{"compound": "paraelectric LiNbO₃", "system": "(0001) biaxial strain, ε = +1.5%", "method": "WC", "V/N [Å^3/atom]": 10.9, "experiment": "unstrained LiNbO3 (R-3c): volume 10.29 Å³/atom (diffraction)"}
{"compound": "SnNiPF", "space_group": "P4/mmm", "method": "LDA+U", "V/N [Å^3/atom]": 16.3}
{"compound": "CdZnO2", "space_group": "P3m1", "method": "DFT (PBE)", "V/N [Å^3/atom]": 14.6}
{"compound": "ordered Hf₀.₅Zr₀.₅N", "space_group": "P-3m1", "method": "DFT (PBEsol)", "V/N [Å^3/atom]": 12.1}
{"compound": "SrBaRhO₄", "space_group": "I4mm", "method": "DFT (PBEsol)", "V/N [Å^3/atom]": 14.3}
{"compound": "ordered Hf₀.₇₅Zr₀.₂₅O₂", "space_group": "I-42m", "method": "DFT (PBE)", "V/N [Å^3/atom]": 11.3}
{"compound": "GaAl₆PAs₆", "space_group": "Imm2", "method": "GFN1-xTB (tight binding)", "V/N [Å^3/atom]": 21.9}
{"compound": "GeSi₂N₄", "space_group": "P2₁/m", "system": "(100) biaxial strain, ε = -0.5%", "method": "DFT (PBE)", "V/N [Å^3/atom]": 11.2}
{"compound": "Pb2ZrTiO6", "space_group": "Pmm2", "system": "-2.4% biaxial strain in the (010) plane", "method": "DFT (LDA)", "V/N [Å^3/atom]": 12.8}
{"compound": "Al₅InSb₆", "space_group": "P31m", "system": "(0001) biaxial strain, ε = -2%", "method": "PET-OMat-S (machine-learned potential)", "V/N [Å^3/atom]": 30.3}
{"compound": "anti-K2NiF4-type Ca₄Sb₂O", "method": "DFT (PBE)", "V/N [Å^3/atom]": 26.0, "experiment": "volume 25.53 Å³/atom (diffraction)"}
{"compound": "TiW₂NbSi₄", "space_group": "Pmm2", "method": "SevenNet-l3i5 (machine-learned potential)", "V/N [Å^3/atom]": 15.0}
{"compound": "EuAg2O2", "space_group": "I41/amd", "method": "PBE+U", "V/N [Å^3/atom]": 17.3}
{"compound": "TeMoO₆", "space_group": "P4/mbm", "method": "DFT (PBEsol)", "V/N [Å^3/atom]": 12.9}
{"compound": "Ga₂NAs", "space_group": "R3m", "method": "DFT (LDA)", "V/N [Å^3/atom]": 16.4}
{"compound": "SnGe₂Se₃", "space_group": "C2/m", "system": "(010) biaxial strain, ε = +0.75%", "method": "MACE-MPA-0 (machine-learned potential)", "V/N [Å^3/atom]": 24.4}
{"compound": "Pb₂LaIrO₆", "space_group": "R-3", "method": "DFT (PBE)", "V/N [Å^3/atom]": 15.5}
{"compound": "TiMoS3", "space_group": "P21/m", "system": "-0.75% biaxial strain in the (001) plane", "method": "GFN1-xTB (tight binding)", "remark": "doubtful: it relaxed to a cell whose proportions differ from the given one's by over 8%", "V/N [Å^3/atom]": 18.2}
{"compound": "ScYN₂", "space_group": "P3m1", "method": "MACE-MPA-0 (machine-learned potential)", "remark": "doubtful", "V/N [Å^3/atom]": 15.4}
{"compound": "Cd₅SSe₂Te₂", "space_group": "R3m", "system": "(0001) biaxial strain, ε = -1.5%", "method": "DFT (PBE)", "V/N [Å^3/atom]": 31.0}
{"compound": "KVH₃", "space_group": "Pm-3m", "method": "PET-OMat-S (machine-learned potential)", "V/N [Å^3/atom]": 12.1}
{"compound": "SrHfBr₂", "space_group": "P-3m1", "method": "DFT (PBEsol)", "V/N [Å^3/atom]": 23.6}
{"compound": "TiCoNiSi6", "space_group": "P3m1", "system": "at 2.5 GPa", "method": "PET-OMat-S (machine-learned potential)", "V/N [Å^3/atom]": 14.0}
{"compound": "Mn₃S₄", "space_group": "Fd-3m", "system": "(111) biaxial strain, ε = +1.2%", "method": "MACE-MPA-0 (machine-learned potential)", "V/N [Å^3/atom]": 17.4}